Ca3Cu2Hg2P4 [P-3m1] by evGW0@r2SCAN (remark: doubtful) -> theoretical E_gap 0.62 eV
Sr2MnWO6 [P21/c], biaxially strained by +2.4% in the (100) plane by PBEsol (remark: not the ground state) -> magnetization M 0.50 μ_B/atom
PdNb2Te6 [C2/m], -3% [010] uniaxial strain by rVV10 -> near-Fermi-level density of states (DOS, window half-width ≈ 0.2 eV) 0.254 states/eV per atom, energy difference ΔE with respect to the unstrained lattice 6.408 meV atom⁻¹, σ_uniaxial (tensile > 0) -2.572 GPa
Zr2I5Cl [Amm2] by vdW-DF3-opt2 -> E_form -1.41 eV atom⁻¹
HfVF6 [I4/mmm] by r²SCAN -> cell volume per atom 16.6 Å³ per atom; vs experiment: HfVF6 (Fm-3m): volume 16.25 Å³/atom (diffraction)
RhGe [Pnma] by r²SCAN -> cell volume per atom 15.1 Å³ per atom; vs experiment: volume 15.01 Å³/atom (diffraction)
La2PdZnAs2O2 [P-4m2] by HSE06 -> theoretical E_gap 0.00 eV
AgHgS [Ima2] by rev-vdW-DF2 -> E_form -0.05 eV atom⁻¹
Mn2Au4Pd3 [C2/m] by HSE06 (remark: not the ground state) -> E_form -0.42 eV atom⁻¹
K2ScH5 [P4/mmm] by MS2 -> cell volume per atom 19.5 Å³ per atom
GaTaO4 [Imm2] by r2SCAN+D3(BJ) (remark: doubtful: it includes the strain energy of another functional's geometry) -> energy difference ΔE with respect to the Cmmm ordered configuration 33.37 meV atom⁻¹
BAl6N6Sb [R3m] by MACE-MPA-0 (machine-learned potential) (remark: without LO-TO splitting) -> top zone-centre optical mode 1055 cm⁻¹
SnPb2Se3 [P-3m1] by MACE-MPA-0 (machine-learned potential) -> bulk modulus K 45 GPa
Co4PdCu [P-6] by PBEsol -> a-axis lattice constant 4.373 Å, lattice parameter c 4.109 Å, density 9.898 g/cm3, average nearest-neighbor distance ⟨dNN⟩ 2.493 Å, d_min(Co–first shell) 2.475 Å, longest Co–neighbour distance in the first coordination sphere 2.624 Å
Ba2IrRhBi2F2 [P-4m2] by r²SCAN -> cell volume per atom 23.5 Å³ per atom
GaAlPSb [P3m1] by LDA -> softest optical mode frequency at q = 0 (negative if unstable) 53.91 cm⁻¹
Ti2Pd3Au4 [C2/m], cell parameters taken from Hf2Pd3Au4 by HISS+SOC -> theoretical E_gap 0.00 eV
Pb2SnHg2Se5 [R3m] by PBEsol -> cell volume per atom 25.6 Å³ per atom
MnP-type MoAs [Pnma], +0.75% [010] uniaxial strain by HSEsol -> near-Fermi-level density of states (DOS, window half-width ≈ 0.2 eV) 0.339 states/eV per atom, energy difference ΔE with respect to the unstrained lattice 0.578 meV atom⁻¹, σ_uniaxial (tensile > 0) 1.694 GPa
SrAg2Pt [Cmcm] by HSE06 -> E_form -0.36 eV atom⁻¹
MnCN2 [P63/mmc] by PBEsol (remark: not the ground state) -> modulus of rigidity (Hill average) 31.30 GPa, VRH-averaged elastic modulus E 83.51 GPa, elastic stiffness constant C11 108.5 GPa, elastic stiffness constant C12 34.51 GPa, elastic stiffness constant C13 63.02 GPa, elastic stiffness constant C33 328.1 GPa
SnGe4C [Cm], -1% [001] uniaxial strain by MS0 -> near-Fermi-level density of states (DOS, window half-width ≈ 0.2 eV) 0.090 states/eV per atom
Mg3Y3AgCuZn [P-6] by HSE06 (remark: doubtful: it includes the strain energy of another functional's geometry) -> E_form -0.28 eV atom⁻¹
Ni2Au3CuSn6 [P-31m], biaxially strained by -0.5% in the (0001) plane by r²SCAN (remark: doubtful: the average over energy may be far from the value at the Fermi level itself, and can even change the other way) -> near-Fermi-level density of states (DOS, window half-width ≈ 0.4 eV) 0.368 states/eV per atom